DFT results

## NaOH·4H2O in P212121
HSE06 results
computed electronic band gap: 6.52 eV

## BiSn2Rb2As in P3m1, trigonal
HSE06 results
computed electronic band gap: 0.27 eV

## TiMnMgS4 in Imma, orthorhombic
HSE06 results
computed electronic band gap: 0.00 eV

## Sn2PtY in P4/nmm, tetragonal
r2SCAN results
computed electronic band gap: 0.00 eV

## Ge2As2O7 in P-1, triclinic
HSE06 results
computed electronic band gap: 5.25 eV

## Ba2Ir2In in Immm
r2SCAN results
computed electronic band gap: 0.00 eV

## C3H7O8Yb in P-1, triclinic
HSE06 results
computed electronic band gap: 4.78 eV

## Ir2Sr3O7 in P2/c, monoclinic
r2SCAN results
computed electronic band gap: 0.13 eV
experiment: Ir2Sr3O7 (tetragonal Ruddlesden-Popper n=2, Ccce): band gap 0.13 eV (quoted earlier experiment)